DFT results

Al2MgSe4 (space group I-42m) by HSE06+BSE → refractive index at 589 nm with excitons 2.583
HgZn3S3Te (space group R3m) by r2SCAN → lattice constant a 3.979 Å, lattice constant c 40.31 Å, density 5.593 g/cm³, mean distance to the nearest neighbour 2.411 Å, shortest distance from Hg to its first shell of neighbours 2.497 Å, longest distance from Hg to its first shell of neighbours 2.762 Å
AlAs4Ga2In (space group Pmm2), (100)-plane biaxial strain: +2.4% by r2SCAN → volume 25.0 Å³/atom
white tin (elemental tin) by MACE-MPA-0 (machine-learned potential) (remark: without LO-TO splitting) → highest zone-center phonon frequency 109 cm-1; vs measured: highest zone-centre phonon = 125.1 cm⁻¹ (beta-Sn, body-centred tetragonal, 300 K, Raman scattering)
orthorhombic plumbous oxide, (100)-plane biaxial strain: +1% by LDA (VWN) → calculated smallest direct gap 2.280 eV; vs measured: unstrained PbO (P4/nmm): smallest direct gap = 2.84 eV (300 K, optical absorption)
Nb3TaTi2 (space group Cmmm) by HSE06 → lowest optical phonon at the zone centre (negative if imaginary) 61.32 cm⁻¹
Ag5Pt3 (space group R-3m) by PET-OMAD-S (machine-learned potential) → bulk modulus 166 GPa
Bi2CdGe (space group I-42d), with the lattice vectors of CdPbBi2 by PET-OMAD-S (machine-learned potential) (remark: without LO-TO splitting) → highest zone-center phonon frequency 153 cm-1
Cd2HgZnSe3S (space group Pmm2), -2.4% biaxial strain in the (001) plane by M06-SX → calculated smallest direct gap 1.252 eV
OI-hafnium(IV) oxide by r2SCAN → calculated smallest direct gap 5.004 eV; vs measured: HfO2 (phase not stated): smallest direct gap = 5.9 eV
Cd2Ge2P3Sb (space group C2) by HISS+SOC → calculated band gap 1.43 eV
tantalum(II) oxide (TaO) (space group R-3m) by rev-vdW-DF2 (remark: without LO-TO splitting) → highest zone-center phonon frequency 326 cm-1
CaIn2Sb (space group C2/m) by PET-OMat-S (machine-learned potential) → volume 27.7 Å³/atom
Al2GaIn2P5 (space group I-4m2) by PBEsol → hole mass (harmonic mean over directions) 0.243 m_e, shear modulus (Hill average) 40.33 GPa, Young's modulus (Hill average) 103.2 GPa, elastic constant C11 140.3 GPa, elastic constant C12 34.17 GPa
CdIn2O6Zn2 (space group R3m), (11-20)-plane biaxial strain: +1.5% by SevenNet-0 (machine-learned potential) → lowest optical phonon at the zone centre (negative if imaginary) 41.86 cm⁻¹
AsBrTe (space group P3m1) by r2SCAN+D3(BJ) (remark: without LO-TO splitting) → highest zone-center phonon frequency 236 cm-1